DFT results

| Formula | Space group | Theory | Mean atomic volume [Å³/atom] | experimental value |
|---|---|---|---|---|
| KNaAlGaTe4 | I222 | r²SCAN | 31 | - |
| Si2CGe | P3m1 | PBEsol | 15 | - |
| InGa3AsPSb2 | Cm | PBEsol | 26 | - |
| PbFCl-type SrFBr | - | PBE | 23 | - |
| lanthanum oxyselenide (La2O2Se) | P-3m1 | SevenNet-0+D3(BJ) (machine-learned potential) | 20 | volume = 20.44 Å³/atom (diffraction) |
| magnesium tantalate (MgTa2O6) | Amm2 | PBEsol | 17 | MgTa2O6 (P42/mnm): volume = 11.38 Å³/atom (diffraction) |
| In2GaAl2As5 | Cm | PBEsol | 25 | - |
| TaPbS2 | P63/mmc | MACE-MPA-0 (machine-learned potential) | 22 | - |
| InSbSe3 | R3m | vdW-DF-cx | 26 | - |
| Cd2In3GaO8 | R-3m | MACE-MPA-0+D3(BJ) (machine-learned potential) | 14 | - |
| SiGe3 | P-4m2 | WC | 23 | - |
| indium (In) | Im-3m | PBEsol | 26 | In (I4/mmm): volume = 25.49 Å³/atom (diffraction) |
| Cd2HfO4 | Pbam | MACE-MPA-0 (machine-learned potential) | 14 | - |
| NbMoPd2Si2 | Pmn21 | PET-OMat-S (machine-learned potential) | 15 | - |
| iridium (Ir) | - | optB88-vdW | 15 | volume = 14.15 Å³/atom (diffraction) |
| spinel nickel cobalt sulfide | - | r²SCAN | 14 | - |
| SeS3 | Cmc2_1 | rev-vdW-DF2 | 22 | - |
| MgScAlO4 | R3m | PBE | 11 | - |
| Ti2HfCN2 | P-3m1 | r²SCAN | 11 | - |
| MgZnSnGeO6 | R3 | PBEsol | 11 | - |
| In3Ga2P5 | Imm2 | PET-MAD-S 1.6 (machine-learned potential) | 23 | - |
| TlBiSeTe | R3m | PBE | 34 | - |
| Cs4SnGeI11Cl | Cm | r²SCAN+D3(BJ)-ATM | 43 | - |
| MgCo6Si5Ge | P-6m2 | PBEsol | 12 | - |
| Fe7Co5NiPt | Amm2 | MACE-MPA-0 (machine-learned potential) | 12 | - |
| Mg4Zn2CdO7 | C2/m | SevenNet-l3i5 (machine-learned potential) | 10 | - |
| NaLaZr2O6 | Imm2 | PBEsol | 13 | - |
| GeCrTe3 | R-3 | PBE+D3(BJ) | 26 | volume = 27.36 Å³/atom (270 K, diffraction) |
| FeCo3Ni4B4 | Amm2 | PET-OMat-S (machine-learned potential) | 9 | - |
| PbNCSCl | P2_1/m | LDA | 19 | PbNCSCl (Pnma): volume = 20.74 Å³/atom (293 K, diffraction) |
| NaAgH2O2 | C2 | PBE | 12 | - |
| TaMo2SnSe8 | P-6m2 | PBE+D3(BJ) | 21 | - |